Calculated properties

Calculations on hexagonal CuSe with DFT-r2SCAN yield a volume of 19.9 Å³ per atom. Experiment gives CuSe (P63/mmc) a volume of 19.31 Å³/atom (diffraction).
With r2SCAN+rVV10, we obtain for Sc3InS6 (C2/c, monoclinic) a volume of 21.4 Å³ per atom.
With DFT-PBEsol, we obtain for RhTe2 (Pa-3) a volume of 22.1 Å³ per atom. As measured, RhTe2 (Pa-3) has a volume of 22.27 Å³/atom (diffraction).
With DFT-r2SCAN, we obtain for KAlTe2 (I4/mcm) a volume of 32.8 Å³ per atom.